DFT results

We ran PBEsol+D3 on Ba2Zn2SiSn (P-6m2) and found that its calculated band gap is 0.00 eV.

We ran HSE06 hybrid DFT on Cd4SbAsI2 (I-4) and found that its volume is 36.5 Å³/atom.

When alpha-CdSO4 (Pmn21) (at 4 GPa) is calculated with SCAN+rVV10, the volume is 11.4 Å³/atom. When CdSO4 (Pmn21) at ambient pressure is measured, the volume is 12.12 Å³/atom (diffraction).

When Y3Zn2Ga (P4/mmm) is calculated with optB88-vdW (remark: doubtful: it includes the strain energy of another functional's geometry), the formation energy is -0.49 eV/atom.

We ran r2SCAN meta-GGA on Fe2CoNiPd4P4 (I-42m) ([100], [001] shear strain component = +4.5%) (remark: without LO-TO splitting) and found that its highest zone-center phonon is 457 cm-1.

We ran r2SCAN meta-GGA on CuAgGaAlO4 (I-4) (remark: doubtful: the cell and its end members may not have kept one structure) and found that its energy of mixing from Ag2GaAlO4 and Cu2GaAlO4 in the I-4 structure is 20.87 meV/atom.

We ran rev-vdW-DF2 on Hf2NbAl (P4/mmm) (remark: without LO-TO splitting) and found that its highest zone-center phonon is 294 cm-1.

When Hg3Zn4Se7 (I-4m2) (at the lattice parameters of Hg3Zn4S7) is calculated with HSE06 hybrid DFT, the calculated smallest direct gap is 1.478 eV.